Calculated properties

1. ScCuAl4Ge2 (R-3m): PET-OMat-S (machine-learned potential) volume 18.2 Å³/atom
2. Si6H14O5 (C2), at 3 GPa: HSE06+D3 volume 10.3 Å³/atom
3. SnGeO3 (P-31m): LDA volume 12.8 Å³/atom
4. VPtGa (P63/mmc): HSE06 (remark: not the ground state; doubtful) volume 14.3 Å³/atom
5. HfCo3B2 (P6/mmm): SevenNet-l3i5 (machine-learned potential) volume 10.3 Å³/atom; vs experiment: volume 10.27 Å³/atom (diffraction)
6. Cu4Cd2SiGeS8 (Amm2): r²SCAN volume 19.4 Å³/atom
7. FeB (I41/amd), P = 10 GPa: PBEsol volume 7.6 Å³/atom; vs experiment: FeB (Pnma) at ambient pressure: volume 8.23 Å³/atom (300 K, diffraction)
8. Si2CN4 (Aea2), (010) in-plane biaxial strain of -1.5%: PBEsol volume 13.0 Å³/atom
9. ilmenite NiTiO3 (R-3), at 12 GPa: PBEsol volume 9.3 Å³/atom; vs experiment: NiTiO3 (R-3) at ambient pressure: volume 10.08 Å³/atom (diffraction)
10. LiLa2FeO6 (R-3), -1.5% uniaxial deformation along [0001]: PBEsol (remark: not the ground state) volume 10.9 Å³/atom
11. CdPt5Pd2 (I4/mmm): HSE06 volume 15.4 Å³/atom
12. Sn2Te3 (P1): SevenNet-l3i5 (machine-learned potential) volume 34.3 Å³/atom
13. rock-salt GaTe (Fm-3m): LDA volume 23.8 Å³/atom; vs experiment: GaTe (C2/m): volume 29.94 Å³/atom (diffraction)
14. Zn2Si2PSb2As (C2), (001) in-plane biaxial strain of +1.5%: CHGNet 0.3.0+D3(BJ) (machine-learned potential) volume 23.3 Å³/atom
15. Ti4Mo3 (Cm), (010) in-plane biaxial strain of +2%: PET-MAD-S 1.6 (machine-learned potential) volume 16.8 Å³/atom
16. W2Ru2Cu3Ni (Pmmm): r²SCAN volume 13.0 Å³/atom
17. In5BAlN7 (R3m): PBEsol volume 10.9 Å³/atom
18. C13H10N4O5 (C2): HSE06+D3 volume 9.8 Å³/atom; vs experiment: volume 9.89 Å³/atom (120 K, diffraction)
19. C18H10F2N2O4 (P21/c): r²SCAN+D3(BJ) volume 9.6 Å³/atom; vs experiment: volume 10.41 Å³/atom (293 K, diffraction)
20. C10H15N3O8 (P1): rVV10 volume 8.5 Å³/atom; vs experiment: volume 8.78 Å³/atom (291 K, diffraction)
21. Sr2RuS4 (I4/mmm): revTPSS volume 22.7 Å³/atom
22. InAl2B2BiSb4 (Imm2): r²SCAN volume 25.8 Å³/atom
23. Sc4Ru3Pd (Cmmm): r²SCAN volume 16.7 Å³/atom
24. TiCrP (P-62m), (0001) in-plane biaxial strain of +2.4%: PET-OMat-S (machine-learned potential) volume 13.2 Å³/atom; vs experiment: unstrained TiCrP (P-62m): volume 12.96 Å³/atom (diffraction)